DFT results

When CdTe (F-43m) is measured, the electron affinity is 4.28 eV. According to DFT-LDA, the wurtzite CdTe(10-10) surface (15.9 Å thick layer) has a CBM depth below vacuum of 4.38 eV. According to DFT (PBEsol), Si3CGe2 (No. 156) (with +2.25% equibiaxial strain parallel to (0001) in the ordered crystal's frame) has a lattice parameter a of 3.724 angstrom and a lattice parameter c of 9.034 angstrom. At the DFT (PBEsol) level, ZnKCsS2O6 (No. 160) shows a ΔH_mix relative to Cs2ZnS2O6 (R-3m) and K2ZnS2O6 (R-3m) of 8.250 meV per atom. At the DFT (PBE) level, Ga3Rb (No. 119) shows a heat of formation of -0.16 eV per atom. According to r2SCAN meta-GGA, Mn2TiSnO6 (R3) has a maximum atom-resolved spin moment of 4.170 μ_B. Experimentally, VO2 (P21/c) has a work function of 4.81 eV. According to RPBE, the rutile VO2(001) surface (No. 136) (5.7 Å thick layer) has a work function of 4.76 eV. Measurements on SiO2 (amorphous) find an electron affinity of 0.9 eV (298 K). At the DFT (PBEsol) level, the (100) facet of stishovite (SiO2) (10.5 Å thick layer) shows a CBM depth below vacuum of 3.90 eV. At the DFT (PBE) level, the (100) surface of Pd2Ni3 (C2/m) (11.2 Å film) shows a net spin moment of 0.57 μB/atom. According to SevenNet-l3i5 (machine-learned potential), the (101) surface of BaMn2Sb2 (I4/mmm) (4.2 Å film) (remark: not the ground state) has an E_surf of 0.57 J/m². According to DFT (PBEsol), a neutral cadmium-site vacancy (site 1 of 3) in ZnCdO2 (No. 156) (36-atom simulation cell, with respect to the elemental phases) has a ΔEf of 4.80 eV. According to DFT-LDA, calcium on the scandium site in GaScYN3 (No. 156) (1 out of 4) (remark: doubtful: it includes the strain energy of another functional's geometry) has an energy of substitution of 3.13 eV. According to DFT-LDA, Mn2SiGe (No. 4) (remark: doubtful: it includes the strain energy of another functional's geometry) has a heat of formation of -0.32 eV per atom.